First-principles data

## TaTiSbO6 in P-1
HSE06 results
calculated electronic band gap: 3.67 eV

## diindium pentatelluride in C2/m
HSE06 results
calculated electronic band gap: 1.10 eV

## Cu3ErSe3 in P-31m
HSE06 results
remark: 4f levels left out
calculated electronic band gap: 2.01 eV

## Ba2LuBiO6 in R-3
HSE06 results
calculated electronic band gap: 3.38 eV

## stibnite (antimony(III) sulfide)
HSE06 results
calculated electronic band gap: 1.82 eV
lab value: band gap = 1.7 eV (orthorhombic stibnite, single crystal, optical absorption)

## In9Ni4La11 in Cmmm
r2SCAN results
calculated electronic band gap: 0.00 eV

## Pd3BaLi9 in C2/m
r2SCAN results
calculated electronic band gap: 0.00 eV

## Al4GeO8 in C2/m
DD-RSH-CAM with spin-orbit coupling results
calculated electronic band gap: 8.14 eV

## Hg7Mg8PbO16 in C2/m
B3LYP results
calculated electronic band gap: 1.24 eV

## AuReNb6 in Pm-3
r2SCAN results
calculated electronic band gap: 0.00 eV

## α-nitrate of potash in Pnma
HSE06 results
calculated electronic band gap: 4.96 eV

## In15LaTe8Se16 in P1, spin-restricted
HSEsol results
calculated electronic band gap: 2.09 eV

## In5P3S3 in Pmm2
G0W0 with spin-orbit coupling results
calculated electronic band gap: 1.87 eV

## kesterite Ag2ZnGeS4 in I-4
an optimally tuned hybrid with spin-orbit coupling results
calculated electronic band gap: 2.52 eV
lab value: Ag2ZnGeS4 (phase not stated): band gap = 2.5 eV (powder)

## In8SbAs7 in F-43m
HSE06 results
calculated electronic band gap: 0.23 eV

## calcium zirconium oxide in R-3
HSE06 results
calculated electronic band gap: 6.53 eV

## LaKSiO4 in Pnma
HSE06 results
calculated electronic band gap: 6.47 eV

## AlTeBr in Pnnm
HSE06 results
calculated electronic band gap: 3.68 eV

## RaZnC2O6 in R-3
HSE06 results
calculated electronic band gap: 5.22 eV

## ZrPbO4 in I4_1/a
r2SCAN+rVV10 results
calculated electronic band gap: 2.05 eV

## Rh2Pd3 in R-3m
r2SCAN results
calculated electronic band gap: 0.00 eV

## Sr7Zr8SbB16O48 in P-1
PBEsol results
calculated electronic band gap: 0.92 eV

## Cd5SeS4 in Cmc2_1
HSE06 results
calculated electronic band gap: 2.07 eV

## Pt2BaS3 in P4_12_12
HSE06 results
calculated electronic band gap: 2.07 eV